Simulation summary

compound; symmetry; system; functional; cell volume per atom [Å3/atom]; observed
BiSb3Te6; R3m; -; PBE+D3(BJ); 32.0; -
SnSi3O8; Fmm2; -; DFT (r2SCAN); 19.9; -
Hf2NO; R-3m; -; DFT (PBEsol); 11.5; -
Co2BaAsPO8; R3; (0001)-plane biaxial strain: -3%; DFT (PBE); 12.8; -
AlGa2ScN4; P-42m; under 4 GPa pressure; SevenNet-0 (machine-learned potential); 11.9; -
Li3OCl; Pm-3m; (111)-plane biaxial strain: +1.5%; DFT (PBEsol); 11.6; -
Zr2HfN3; P-3m1; -; DFT (PBEsol); 11.6; -
YBO3; Pnma; under 3 GPa pressure; LDA+U; 10.0; YBO3 (Cmcm) at ambient pressure: volume 10.89 Å³/atom (diffraction)